Simulation summary

| formula | symmetry | system | method | remark | calculated Eg (direct) [eV] | expt. |
|---|---|---|---|---|---|---|
| alpha-cristobalite SiO2 | P43212, no. 96 | +2.25% shear, axes [001] and [100] | HSE06 hybrid DFT | - | 7.550 | unstrained SiO2 (P42/mnm): optical gap = 8.75 eV (single crystal, 290 K, optical absorption threshold) |
| galena (PbS) | Fm-3m, no. 225 | NaCl-type starting structure | DFT (PBE) | - | 0.472 | smallest direct gap = 0.41 eV (rocksalt, 300 K, direct) |
| HfMoO5 (hafnium molybdenum oxide) | C2/m, no. 12 | uniaxial strain ∥ [100]: -2.4%, transverse dimensions constant | HSE06@PBE | - | 3.607 | - |
| MgCdCo4O8 (magnesium cadmium cobalt oxide) | F-43m, no. 216 | - | revPBE | - | 0.637 | - |
| PbAl2ZrO6 (lead aluminum zirconium oxide) | R32, no. 155 | under 4.5 GPa | HSE06@PBE | - | 4.169 | - |
| SrVN2 (strontium vanadium nitride) | P21/c, no. 14 | - | DFT (PBEsol) | doubtful: the gap is so narrow that the bands may be crossed or inverted | 0.178 | - |
| wurtzite CuCl | P63mc, no. 186 | uniaxially strained by +1% along [1-100] | DFT (PBE) | - | 0.536 | unstrained CuCl (F-43m): band gap = 3.4 eV |
| AgCuCl2 (silver copper chloride) | R3m, no. 160 | under 1.5 GPa | DFT (PBE) | - | 0.341 | - |
| MgZnO2 (magnesium zinc oxide) | R-3m, no. 166 | (0001) in-plane biaxial strain of -1.6% | DFT-LDA | - | 2.958 | MgZnO2 (alloy, P63mc): band gap = 4.5 eV (film) |
| Ga2TeSe | P-6m2, no. 187 | uniaxially strained by +1.6% along [1-100] | PBEsol+D3(BJ) | doubtful: the gap is so narrow that the bands may be crossed or inverted | 0.095 | GaTe0.5Se0.5 (alloy, monoclinic, C2/m): band gap = 1.8 eV (nanostructure, photoluminescence) |
| PbCaTi2O6 | P4/mmm | - | GW (G0W0 from PBE) | - | 3.233 | - |
| SiGe5N8 | Pm, no. 6 | +1.5% shear, axes [010] and [001] | DFT (PBEsol) | - | 2.509 | - |